1. IrCo2Pt (I-4m2), +0.5% biaxial strain in the (100) plane: GGA-PBEsol net magnetic moment μ 0.77 μ_B/atom
2. AlAg2YH8 (#82): PET-MAD-S 1.6 (machine-learned potential) volume per atom 10.4 Å³/atom
3. GeC (#51): GGA-PBEsol computed band-gap energy 0.00 eV
4. SnGe3 (P3m1), +1.5% shear strain between [1-100] and [0001]: r²SCAN computed band-gap energy 0.00 eV
5. wurtzite SiGe, ε_[11-20] = +2.4%, uniaxial: GFN1-xTB (tight binding) (remark: without LO-TO splitting) highest Γ-point phonon frequency 329 cm^-1; vs experiment: Si0.5Ge0.5 (diamond-type random alloy, Fd-3m): highest zone-centre phonon = 490 cm⁻¹ (film, 300 K, Raman scattering)
6. SnSi5 (#156), shear strain of +3.6% between the [0001] and [11-20] directions: LDA lowest q = 0 optical phonon frequency ν_opt (minus sign if imaginary) 64.21 cm^-1
7. ZrCl4 (#13): HSE06 computed band-gap energy 4.86 eV
8. Ge4SSe3 (Pm): rev-vdW-DF2 mh* (harmonic average over directions) 0.491 mₑ
9. MoWS4 (#187): optB88-vdW volume per atom 18.4 Å³/atom
10. Ru3Mo3Ge2Si (#174): PET-OMat-S (machine-learned potential) bulk elastic modulus 225 GPa
11. Ti2SrBaO6 (#123), ε = +3% along [001], all other strain components zero: PET-OMat-S (machine-learned potential) strain energy 9.277 meV atom⁻¹, uniaxial stress (+ tensile, − compressive) 7.402 GPa
12. MoSSe, sheet, -2% biaxial strain in its plane: PET-OMAD-S (machine-learned potential) lowest q = 0 optical phonon frequency ν_opt (minus sign if imaginary) 133.8 cm^-1
13. HfZr2NbO8 (P-4m2), at 12 GPa: GGA-PBE volume per atom 10.6 Å³/atom
14. cubic K3Sb (Fm-3m), at 3 GPa: HSE06@PBE computed min. direct gap 2.548 eV; vs experiment: K3Sb (cubic, Fm-3m): band gap = 1.4 eV (p-type)
15. YbNaS2 (#166), ε_[0001] = +1%, uniaxial: LAK (remark: 4f levels left out) strain energy 1.031 meV atom⁻¹, uniaxial stress (+ tensile, − compressive) 1.001 GPa
16. MoWS3Te (#156): LDA volume per atom 18.6 Å³/atom